Benchmark for V3Se4 (C2/m)

Volume. Calculations give 17.04 Å³/atom with PBEsol, 17.14 Å³/atom with LDA, 18.4 Å³/atom with MACE-MPA-0 (machine-learned potential), 19.39 Å³/atom with r²SCAN, 18.04 Å³/atom with PET-OMat-S (machine-learned potential) and 19.06 Å³/atom with r²SCAN+rVV10. Measurements give 18.24 Å³/atom (diffraction).